crystal	symmetry	case	theory	remark	result	expt.
powellite (calcium molybdenum oxide)	-	(001) in-plane biaxial strain of +2%	DFT-PBEsol	-	calculated band gap Eg 3.40 eV	unstrained CaMoO4 (I41/a): band gap 4.76 eV (single crystal, optical absorption edge)
V2AlZn5	C222	-	DFT-r2SCAN	-	net magnetic moment μ 0.63 μ_B/atom	-
CaInO₂Br	#12	-	DFT-r2SCAN	-	formation energy -2.31 eV atom⁻¹	-
hexagonal Sb2Te	P-3m1	+3% biaxial strain in the (0001) plane, other dimensions held	BEEF-vdW	-	average DOS within approximately ±0.2 eV of the Fermi level 0.054 states/eV per atom; E(ε) − E(0) 15.54 meV atom⁻¹; mean in-plane normal stress in the tension-positive convention 2.304 GPa	-
Cs₄BeBi₂	#166	-	r2SCAN0	-	calculated Eg (direct) 2.110 eV	-
Ta₅Pb	#65	-	DFT-HSE06	-	formation energy 0.08 eV atom⁻¹	-
Zr₃NiO	#63	-	r2SCAN+rVV10	-	volume 15.9 Å^3/atom	-
PtGeSi	F-43m	-	DFT-PBEsol	doubtful: the cell is unstable against strain in DFT	stiffness matrix element C11 110.6 GPa; stiffness matrix element C12 135.4 GPa; stiffness matrix element C44 -54.21 GPa	-
Zr₅TaAu₂	#115	-	DFT-PBEsol	-	average DOS within approximately ±0.2 eV of the Fermi level 0.863 states/eV per atom; isotropic shear modulus μ (Hill approximation) 69.22 GPa; Hill Young's modulus EH 179.0 GPa; stiffness matrix element C11 269.8 GPa; stiffness matrix element C12 75.73 GPa; stiffness matrix element C13 79.43 GPa	-
TaCo2Al3	P4/mmm	-	DFT-r2SCAN	-	cell length a 2.830 Å; lattice parameter c 9.718 Å; ρ_calc 8.100 g/cm^3; average nearest-neighbor distance ⟨dNN⟩ 2.510 Å; mean separation ⟨d⟩ between tantalum and its 12 closest neighbors 2.846 Å	-
Cu₂AlBSe₄	#82	-	DFT-r2SCAN	-	isotropic shear modulus μ (Hill approximation) 40.30 GPa; Hill Young's modulus EH 104.1 GPa; stiffness matrix element C11 117.9 GPa; stiffness matrix element C12 61.90 GPa; stiffness matrix element C13 67.06 GPa	-
ordered Hf₀.₂₅Ti₀.₇₅N	#47	-	DFT-HSE06	doubtful: it includes the strain energy of another functional's geometry	formation energy -1.79 eV atom⁻¹	-
ScCoMnGe₂	#22	-	DFT-r2SCAN	-	volume 15.4 Å^3/atom	-
beta-YDS	-	-	BEEF-vdW	-	formation energy -3.32 eV atom⁻¹	-
BaGeP₂S₈	#12	-	DFT-PBEsol	-	volume 22.8 Å^3/atom	-
ordered Sn₀.₅Ge₀.₅O₂	#119	+2% equibiaxial strain in (001), other strain components zero	DFT-PBEsol	-	E(ε) − E(0) 9.737 meV atom⁻¹; mean in-plane normal stress in the tension-positive convention 6.502 GPa	-
In4PBiSb2	Amm2	-	DFT-HSE06	-	isotropic shear modulus μ (Hill approximation) 23.47 GPa; Hill Young's modulus EH 60.07 GPa; polycrystalline Poisson's ratio ν (Hill average) 0.280; longitudinal wave speed cL in a polycrystal 3.616 km s⁻¹; polycrystalline shear wave velocity 1.999 km s⁻¹; θD^el 206.1 K	-
KMgAuSe₂	#13	-	DFT-r2SCAN	-	electron band mass 0.36 mₑ	-
Mg4IrCu	I422	-	PET-OMAD-S (machine-learned potential)	-	volume 17.8 Å^3/atom	-
Br3F	Cmc21	at 4 GPa	HSE06+D3	-	d_max from F to its first coordination shell 1.882 Å; relative change in volume ΔV/V0 -25.49 %	-
zinc fluorotitanate (ZnTiF₆)	#225	-	DFT-r2SCAN	-	formation energy -3.28 eV atom⁻¹	-
NbRu3	Pmm2	-	DFT-r2SCAN	-	formation energy -0.08 eV atom⁻¹	-
AlB2N3	Imm2	-	PBEsol on HSE06 bands with spin–orbit coupling	-	isotropically averaged electron mobility μe at 300 K 711.8 cm2/V·s; isotropically averaged hole mobility (T = 300 K) 169.4 cm2/V·s	-
Ta₃Ir₅	#38	-	DFT-PBEsol	-	average DOS within approximately ±0.2 eV of the Fermi level 0.557 states/eV per atom; isotropic shear modulus μ (Hill approximation) 151.8 GPa; Hill Young's modulus EH 392.5 GPa; polycrystalline Poisson's ratio ν (Hill average) 0.293; longitudinal wave speed cL in a polycrystal 5.019 km s⁻¹; polycrystalline shear wave velocity 2.715 km s⁻¹	-
ordered Cd₀.₇₅Zn₀.₂₅Se	#121	-	MACE-MPA-0 (machine-learned potential)	-	volume 28.5 Å^3/atom	-
ZrRuPdGa	#216	lattice fixed to that of ZrRuCoGa	WC	-	average DOS within approximately ±0.2 eV of the Fermi level 0.640 states/eV per atom; mean magnitude of the group velocity on the Fermi surface 3.956 10⁵ m/s	-
Sr₂HfSe₄	#139	lattice fixed to that of Ba₂HfSe₄	DFT-PBEsol	-	calculated Eg (direct) 0.583 eV	-
rock-salt yttrium monoarsenide	#225	-	DFT (LDA)	-	isotropic shear modulus μ (Hill approximation) 58.14 GPa; Hill Young's modulus EH 142.9 GPa; stiffness matrix element C11 215.9 GPa; stiffness matrix element C12 24.05 GPa; stiffness matrix element C44 41.08 GPa; highest Γ-point phonon frequency of the simulation cell 208.8 cm^-1	-
Ga2O3	Pbcn	-2% uniaxial strain along [001]	MACE-MPA-0 (machine-learned potential)	-	volume 9.6 Å^3/atom	unstrained Ga2O3 (C2/m): volume 10.44 Å³/atom (273 K, diffraction)
YScInN₃	#44	(001) in-plane biaxial strain of -0.5%	DFT-PBEsol	-	E(ε) − E(0) 0.798 meV atom⁻¹; mean in-plane normal stress in the tension-positive convention -1.955 GPa	-
Ga3P2As	I-4m2	-1% biaxial strain in the (001) plane	DFT-PBEsol	-	volume 20.7 Å^3/atom	-
NiSnTe₂	#166	-	DFT-PBEsol	-	ρ(300 K) 16.1 μΩ·cm	-